Simulation summary

LuGaO3 [R3c, rhombohedral] by AM05 -> atomic volume 11 Å^3/atom
SnNi2Mo [Fm-3m, cubic], +1.5% (001) biaxial strain by MACE-MPA-0 (machine-learned potential) -> atomic volume 14 Å^3/atom
zinc-blende indium(III) nitride by DFT-PBEsol -> atomic volume 15 Å^3/atom; vs experiment: InN (P63mc): volume 15.39 Å³/atom (diffraction)
Al2NP [P3m1, trigonal], -1.5% (0001) biaxial strain by PET-OMat-S (machine-learned potential) -> atomic volume 15 Å^3/atom
InAl3N4 [P3m1], at 5 GPa by PBE+D3(BJ) -> atomic volume 11 Å^3/atom
LiSbS2 [R-3m, rhombohedral], +1% uniaxial strain parallel to [11-20] by DFT-PBEsol -> atomic volume 20 Å^3/atom
WV [I4_1/amd, tetragonal], -3% (001) biaxial strain by DFT-PBEsol -> atomic volume 14 Å^3/atom
ordered W0.5Mo0.5 [Cmmm, orthorhombic], -1% (010) biaxial strain by EAM (force field) -> atomic volume 16 Å^3/atom
ordered CdS0.6Se0.4 [R3m, rhombohedral], -0.5% (11-20) biaxial strain by DFT-PBEsol -> atomic volume 26 Å^3/atom
ordered Cd0.5Zn0.5Te [P-4m2, tetragonal], +0.8% uniaxial strain parallel to [001] by MS2 -> atomic volume 31 Å^3/atom
Tl2SbBi [P-4m2, tetragonal] by DFT (LDA) -> atomic volume 37 Å^3/atom
ordered NiGe0.5Si0.5 [P2_1/m, monoclinic], -2.4% (001) biaxial strain by MACE-MPA-0 (machine-learned potential) -> atomic volume 13 Å^3/atom
PbZrO3 (PZO) [Pnma, orthorhombic], +1% uniaxial strain parallel to [010] by DFT-PBEsol -> atomic volume 14 Å^3/atom; vs experiment: unstrained PbZrO3 (Pbam): volume 14.27 Å³/atom (100 K, diffraction)
TiZr2O6 [P-3m1, trigonal] by DFT (r2SCAN) -> atomic volume 10 Å^3/atom
Pb2SnSr [P4/mmm, tetragonal], at p = 1 GPa by PET-MAD-S 1.6 (machine-learned potential) -> atomic volume 30 Å^3/atom
InTlSSe [P4/mmm, tetragonal], +3.6% (100) biaxial strain by PET-MAD-S 1.6 (machine-learned potential) -> atomic volume 26 Å^3/atom
ordered In0.5Ga0.5As0.5Sb0.5 [Pmm2, orthorhombic] by DFT-PBEsol -> atomic volume 28 Å^3/atom
ordered SnS1.25Se0.5Te0.25 [Cm, monoclinic] by DFT-PBEsol -> atomic volume 25 Å^3/atom
scheelite-type PWO, at p = 6 GPa by DFT-PBE -> atomic volume 15 Å^3/atom; vs experiment: PbWO4 (I41/a) at ambient pressure: volume 14.99 Å³/atom (290 K, diffraction)
InAl2P3 [Pmm2], -3.6% biaxial strain in the (010) plane by MACE-MPA-0 (machine-learned potential) -> atomic volume 22 Å^3/atom
W3Nb [Cmmm, orthorhombic] by SevenNet-l3i5 (machine-learned potential) -> atomic volume 17 Å^3/atom
Janus SnSSe, +1.6% (0001) biaxial strain by PBE+D3(BJ) -> atomic volume 24 Å^3/atom
Sn3As4 [P6_3/m, hexagonal] by PET-MAD-S 1.6 (machine-learned potential) -> atomic volume 33 Å^3/atom
antiperovskite Sc3BPb by SevenNet-0 (machine-learned potential) -> atomic volume 21 Å^3/atom; vs experiment: volume 19.75 Å³/atom (diffraction)